{"compound": "ordered In0.5Ga1.5O3", "space_group": "Cm, no. 8", "system": "Va_O^{×} center (site 6 of 6), 30-atom cell, from the pure elements", "method": "MS2", "remark": "doubtful: it includes the strain energy of another functional's geometry", "E_form [eV]": 4.63}
{"compound": "AlInO3", "space_group": "R3c", "method": "SevenNet-l3i5 (machine-learned potential)", "mean atomic volume [Å³/atom]": 10.6}
{"compound": "WMg", "space_group": "Cmmm, no. 65", "system": "Cd_Mg center, under -1% of biaxial strain in the (010) plane, 1 in 18", "method": "PBE", "remark": "doubtful: it includes the strain energy of another functional's geometry", "energy of substitution [eV]": 0.09}
{"compound": "tetragonal Cu3Ba2YO6", "space_group": "P4/mmm, no. 123", "system": "(101)-oriented surface, 7.4 Å film", "method": "PW91", "calculated bandgap [eV]": 0.00, "measured": "bulk Cu3Ba2YO6 (P4/mmm): optical gap 1.5 eV (single crystal, 300 K, approximate absorption edge, reflectance-derived optical conductivity)"}
{"compound": "ordered Ge1.5Si1.5N4", "space_group": "P31c, no. 159", "system": "Va_Si^{×} center, 28-atom cell, from the pure elements", "method": "PET-OMat-S (machine-learned potential)", "E_form [eV]": 11.43}
{"compound": "Ga2Al3As4Sb", "space_group": "R3m", "system": "(11-20) surface, 8.3 Å film", "method": "PBE", "CBM depth below vacuum [eV]": 4.08}
{"compound": "rock-salt YBi", "space_group": "Fm-3m", "system": "(110) surface, 13.2 Å film", "method": "vdW-DF-cx", "calculated bandgap [eV]": 0.00, "measured": "bulk YBi (Fm-3m): band gap 0 eV (metallic, no gap)"}
{"compound": "Sn3TaSe8", "space_group": "P2/m, no. 10", "system": "nanosheet, 2 layers", "method": "PBE+D3(BJ)", "N(E) within ~0.2 eV of EF [states/eV per atom]": 0.166}
{"compound": "Na2Cu2TeO6", "space_group": "C2/m", "system": "neutral H interstitial, 33-atom cell", "method": "PBEsol", "largest atomic shift in the host crystal [Å]": 0.540}
{"compound": "Cd4Te3S", "space_group": "P-43m", "method": "PET-OMAD-S+D3(BJ) (machine-learned potential)", "highest phonon frequency at q = 0 for the cell used in the calculation [cm⁻¹]": 255.0, "mixing enthalpy with respect to F-43m CdS and F-43m CdTe [meV atom⁻¹]": 22.39}
{"compound": "AlCu", "space_group": "P-6m2, no. 187", "method": "PW91", "N(E) within ~0.4 eV of EF [states/eV per atom]": 0.251}
{"compound": "brucite MgH2O2", "space_group": "P-3m1", "method": "rev-vdW-DF2", "calculated Eg (direct) [eV]": 4.405}
{"compound": "Ta8Co3Ni", "space_group": "P422", "method": "EAM (force field)", "modulus of rigidity (Hill average) [GPa]": 49.48, "VRH Young's modulus [GPa]": 134.7, "highest phonon frequency at q = 0 for the cell used in the calculation [cm⁻¹]": 304.4, "mixing enthalpy with respect to I4/mcm Ta2Co and I4/mcm Ta2Ni [meV atom⁻¹]": 0.339, "isotropic Poisson ratio (VRH)": 0.361, "polycrystalline longitudinal sound velocity [km s⁻¹]": 3.916}
{"compound": "Sr (strontium)", "space_group": "Im-3m, no. 229", "method": "r²SCAN", "remark": "doubtful: the average over energy may be far from the value at the Fermi level itself, and can even change the other way", "N(E) within ~0.4 eV of EF [states/eV per atom]": 1.374}
{"compound": "ordered W0.5Mo0.5", "space_group": "Cmme, no. 67", "system": "(010)-oriented surface, 8.9 Å film", "method": "PET-OMat-S (machine-learned potential)", "surface energy σ [J/m²]": 2.99}
{"compound": "MnS", "space_group": "Fm-3m", "system": "(110) surface, 10.1 Å film", "method": "LDA", "net magnetization [μB/atom]": 1.68}
{"compound": "MnPS3 (manganese phosphorus trisulfide)", "space_group": "C2/m, no. 12", "system": "S_P^{×} center, 30-atom cell", "method": "rev-vdW-DF2", "mean radial shift ⟨Δr⟩ of the defect's first neighbours (negative if inward) [Å]": 0.130, "largest atomic shift in the host crystal [Å]": 0.579}
{"compound": "NbZrHfVO8", "space_group": "I-4, no. 82", "method": "PBE0+D3(BJ)-ATM", "largest local magnetic moment (spin contribution) [μ_B]": 1.517}
{"compound": "WNbS3Te", "space_group": "P3m1, no. 156", "method": "PBE+D3(BJ)", "a [Å]": 3.227, "unit cell dimension c [Å]": 12.73}
{"compound": "CoCuGaAs", "space_group": "Pmn21", "system": "(010) surface, 5.8 Å film", "method": "r²SCAN", "surface energy σ [J/m²]": 1.69}
{"compound": "B2 cesium chloride", "method": "PBE", "polycrystalline longitudinal sound velocity [km s⁻¹]": 2.596, "polycrystalline transverse sound velocity [km s⁻¹]": 1.456, "ΘD (elastic) [K]": 143.8, "measured": "longitudinal speed of sound 2.839 km/s (CsCl structure, polycrystal, derived from elastic constants and density, VRH average), transverse speed of sound 1.594 km/s (CsCl type, 286 K, Hill average from single-crystal constants, ultrasonic pulse), Debye temperature 174 K (CsCl structure, 0 K, calorimetric, low-temperature limit, low-temperature specific heat)"}
{"compound": "AlH3", "space_group": "Fd-3m", "system": "neutral Al vacancy, 64-atom cell", "method": "PBE", "mean radial shift ⟨Δr⟩ of the defect's first neighbours (negative if inward) [Å]": -0.361, "largest atomic shift in the host crystal [Å]": 0.370}
{"compound": "HfZrS3Te", "space_group": "Cm", "system": "sheet, 1 layer", "method": "PBE+D3(BJ)", "formation energy [eV/atom]": -1.36}
{"compound": "WMoO6", "space_group": "P4mm", "system": "Nb substituting for W, 1 in 4", "method": "PBE", "remark": "doubtful: it includes the strain energy of another functional's geometry", "energy of substitution [eV]": -0.12}